MnPS<sub>3</sub> (space group C2/m) by rev-vdW-DF2 => largest local magnetic moment (spin contribution) 4.156 Bohr magnetons; vs experiment: ordered moment 4.43 μB (for Mn, by neutron diffraction)